rhombohedral TiCu2Cl6 [R3], keeping the Cu2SnCl6 lattice
functional: r2SCAN+D3(BJ)
lowest zone-centre optic mode frequency (negative when imaginary): 59.64 cm-1

trigonal CdLiRbO2 [P3m1]
functional: PBEsol
remark: doubtful
relative permittivity ε_r (electronic contribution, averaged over directions): 4.240
zero-frequency electronic refractive index (directional average): 2.059

rhombohedral barium hexafluorohafnate [R-3m]
functional: PBEsol
static dielectric constant ε_0: 14.9

rhombohedral AlGaIn3N5 [R3m]
functional: HSE06
ΔH_f: -0.26 eV atom⁻¹

tetragonal HgMgSi2P4 [I-4]
functional: WC
remark: doubtful: it includes the strain energy of another functional's geometry
ΔH_f: -0.27 eV atom⁻¹

hexagonal Ni2GeSb [P-6m2]
functional: HSE06
average volume per atom: 15.3 Å3/atom

trigonal ZnMg5Te6 [P-31m], ε_[0001] = -2%, uniaxial
functional: r2SCAN
computed direct band gap: 0.172 eV

cubic calcium indate [Fd-3m], -1.2% biaxial strain parallel to (001)
functional: LDA
computed bandgap energy: 2.01 eV
experiment: unstrained CaIn2O4 (orthorhombic, Pnma): band gap = 3.88 eV (powder, diffuse reflectance)

rhombohedral In2Al5P3Bi4 [R3m], keeping the In2Al5P3Sb4 lattice
functional: SevenNet-0 (machine-learned potential)
lowest zone-centre optic mode frequency (negative when imaginary): 14.24 cm-1

wurtzite cadmium(II) oxide [P6_3mc]
functional: LDA
remark: doubtful: it includes the strain energy of another functional's geometry
ΔE relative to the ZB phase: -11.86 meV per atom

cubic InCoMn2 [F-43m], -1.5% biaxial strain parallel to (111)
functional: PBEsol
remark: not the ground state; without LO-TO splitting
top zone-centre optical mode: 267 cm-1

Sn5SiAs6 [Cm]
functional: PET-MAD-S 1.6+D3(BJ) (machine-learned potential)
lowest zone-centre optic mode frequency (negative when imaginary): 46.05 cm-1

half-Heusler IrZrAs
functional: SCAN+rVV10
average volume per atom: 18.7 Å3/atom

orthorhombic AuNbTiMn [Cmm2]
functional: HSE06
computed bandgap energy: 0.00 eV

orthorhombic WTi3 [Cmcm]
functional: HSE06
remark: doubtful: it relaxed to a cell whose proportions differ from the given one's by over 8%
average volume per atom: 16.6 Å3/atom

tetragonal TaYSbO [P4/nmm]
functional: r2SCAN
ΔH_f: -1.83 eV atom⁻¹

orthorhombic GaZn3Zr2 [Pmm2]
functional: optB88-vdW
remark: doubtful: it includes the strain energy of another functional's geometry
ΔH_f: -0.39 eV atom⁻¹

V2NbMoSi4 [Pmm2]
functional: PBEsol
Debye temperature (elastic): 426.3 K

trigonal TlPbCsCl6 [P312], +1% biaxial strain parallel to (11-20)
functional: r2SCAN
remark: without LO-TO splitting
top zone-centre optical mode: 239 cm-1

InGa2Al2P5 [R3m]
functional: PBEsol
remark: doubtful
static dielectric constant ε_0: 12.0

trigonal Pt2ZrS2Te4 [P3m1], +0.75% biaxial strain parallel to (0001)
functional: optB88-vdW
average volume per atom: 25.6 Å3/atom

monoclinic ZnNbI4 [C2/m]
functional: BEEF-vdW
density of states within about 0.2 eV of the Fermi energy: 0.770 states/eV per atom

HfIrGa [F-43m]
functional: r2SCAN
density of states within about 0.2 eV of the Fermi energy: 1.516 states/eV per atom
mean carrier speed at the Fermi energy: 2.393 10⁵ m/s

B2 MnPd [Pm-3m], +2.4% biaxial strain in the (001) plane
functional: r2SCAN
remark: not the ground state
density of states within about 0.2 eV of the Fermi energy: 0.372 states/eV per atom
degree of spin polarisation around E_F: -32.70 %
maximum local spin moment: 4.241 μ_B
avg. in-plane stress (+ = tension): 1.195 GPa
experiment: unstrained MnPd (CuAuI type, P4/mmm): ordered moment = 4.4 μB (for Mn, 298 K, neutron diffraction)

tetragonal Sc2PSe [P4/mmm], keeping the Sc2AsSe lattice
functional: r2SCAN
phonon-induced electrical resistivity parallel to the basal plane at 300 K: 22.41 uOhm cm
phonon resistivity ρ_ph parallel to c at T = 300 K: 21.95 uOhm cm
λ_e-ph: 0.335
electron mean free path (EMFP) at 300 K: 6.987 nm

tetragonal ScBaLiSb2 [I-4m2]
functional: LDA
average volume per atom: 28.0 Å3/atom

MgScPdSn [F-43m]
functional: PBEsol
lowest zone-centre optic mode frequency (negative when imaginary): 45.42 cm-1

rhombohedral GaScCO [R-3m]
functional: PBEsol
lowest zone-centre optic mode frequency (negative when imaginary): 101.2 cm-1
relative permittivity ε_r (electronic contribution, averaged over directions): 8.739
zero-frequency electronic refractive index (directional average): 2.956

ZnSiN2 [I-42d], -2% biaxial strain in the (110) plane
functional: PET-OMat-S (machine-learned potential)
strain-induced change in total energy: 10.90 meV per atom
avg. in-plane stress (+ = tension): -8.444 GPa

tetragonal Cu2NbHfSi4 [P4mm]
functional: r2SCAN
ΔH_f: -0.47 eV atom⁻¹

monoclinic ZrLiNaSe3 [C2/m], (001)-plane biaxial strain: +1.6%, cell clamped out of plane
functional: HSE06
computed direct band gap: 2.205 eV
strain-induced change in total energy: 3.675 meV per atom
avg. in-plane stress (+ = tension): 1.587 GPa

BaCuSnSb [Cmcm]
functional: r2SCAN
lattice parameter along the a axis: 4.807 Å
unit-cell edge length b: 18.85 Å
lattice parameter c: 4.863 Å
mass density: 6.652 g/cm³
average nearest-neighbor distance: 2.901 Å